Simulation summary

Task: estimate the DFT (PBE) result for hexagonal Au3La2BaGe3 (space group P-6m2, hexagonal).
Answer: volume 26 Å³ per atom

Q: What does r2SCAN meta-GGA give for LaIrSn (space group Pnma)?
A: The volume is 23 Å³ per atom.

Task: estimate the DFT (PBE) result for tetragonal In3Y2Ba (space group P4/mmm, tetragonal).
Answer: volume 30 Å³ per atom

Q: What does r2SCAN meta-GGA give for HgZr2TiS6 (space group P-3m1)?
A: The volume is 23 Å³ per atom.

Task: estimate the r2SCAN meta-GGA result for triclinic In12Mg11Y10O44 (space group P-1, triclinic).
Answer: volume 13 Å³ per atom

Q: What does r2SCAN meta-GGA give for tetragonal Fe2SrBaO6 (space group P4/mmm, tetragonal)?
A: The volume is 12 Å³ per atom.

Q: What does r²SCAN+rVV10 give for BaPd2 (space group Imma)?
A: The volume is 24 Å³ per atom.

Task: estimate the r2SCAN meta-GGA result for orthorhombic BiCd2O6P (space group Pnma, orthorhombic).
Answer: volume 14 Å³ per atom

Task: estimate the r²SCAN+rVV10 result for tetragonal ScKAsF (space group P4/mmm, tetragonal).
Answer: volume 22 Å³ per atom

Q: What does r²SCAN+rVV10 give for orthorhombic InLuSrO4 (space group Pnma, orthorhombic)?
A: The volume is 13 Å³ per atom.

Task: estimate the r2SCAN meta-GGA result for Zn3(PO4)2 (space group P21/c).
Answer: volume 11 Å³ per atom
When Zn3(PO4)2 (C2/c) is measured, the volume is 12.80 Å³/atom (diffraction).

Task: estimate the r2SCAN meta-GGA result for hexagonal europia.
Answer: volume 14 Å³ per atom
In the lab, Eu2O3 (Ia-3) shows a volume of 16.05 Å³/atom (diffraction).

Q: What does DFT (PBE) give for orthorhombic Pt2Ba2Li (space group Immm, orthorhombic)?
A: The volume is 26 Å³ per atom.

Q: What does r²SCAN+rVV10 give for monoclinic SnOBr2 (space group C2/m, monoclinic)?
A: The volume is 24 Å³ per atom.

Task: estimate the r2SCAN meta-GGA result for LaCoGe (space group P4/nmm).
Answer: volume 21 Å³ per atom
Measurements on it find a volume of 20.60 Å³/atom (diffraction).

Q: What does DFT (PBE) give for tetragonal Os4CsP3 (space group P4/mmm, tetragonal)?
A: The volume is 20 Å³ per atom.

Task: estimate the r2SCAN meta-GGA result for cubic Al4PrLa (space group F-43m, cubic).
Answer: volume 22 Å³ per atom

Task: estimate the r2SCAN meta-GGA result for rhombohedral Al9Ca2Ba4 (space group R3m, rhombohedral).
Answer: volume 28 Å³ per atom

Q: What does r²SCAN+rVV10 give for tetragonal ScSrSb (space group I4/mmm, tetragonal)?
A: The volume is 30 Å³ per atom.

Task: estimate the r2SCAN meta-GGA result for tetragonal AuBa3H5 (space group P4/mmm, tetragonal).
Answer: volume 21 Å³ per atom

Task: estimate the DFT (PBE) result for cubic AuAgLa2 (space group Fm-3m, cubic).
Answer: volume 28 Å³ per atom

Q: What does r2SCAN meta-GGA give for YNi3 (space group R-3m)?
A: The volume is 14 Å³ per atom.
As measured, it has a volume of 14.57 Å³/atom (diffraction).

Q: What does r²SCAN+rVV10 give for tetragonal Ga4Zn3Tl2S12 (space group I-4, tetragonal)?
A: The volume is 22 Å³ per atom.

Task: estimate the r2SCAN meta-GGA result for LiCd7PdRh15O32 (space group R3m).
Answer: volume 12 Å³ per atom